DFT results

## monoclinic CuHf2P [P21/m]
DFT (r2SCAN) results
magnetic moment: 0.00 μB/atom

## Y3Sb2Te [Immm]
r2SCAN+rVV10 results
magnetic moment: 0.00 μB/atom

## triclinic Cd3Mg8S12Sr [P1]
r2SCANh results
magnetic moment: 0.00 μB/atom

## tetragonal ordered Sr0.5Ca0.5F2 [P4/mmm]
r2SCAN+rVV10 results
magnetic moment: 0.00 μB/atom

## chalcopyrite CuInS2
HSE06+D3 results
magnetic moment: 0.00 μB/atom

## tetragonal Rh6Ti5V [P4/mmm]
DFT (r2SCAN) results
magnetic moment: 0.00 μB/atom

## γ-FeNaO2
r2SCAN+U results
magnetic moment: 0.00 μB/atom
expt.: FeNaO2 (R-3m): saturation moment per atom 1.25 μB (in a saturating field, pulsed-field magnetization to 25 T)

## La4CoCu3 [Pmm2]
r2SCAN+rVV10 results
magnetic moment: 0.05 μB/atom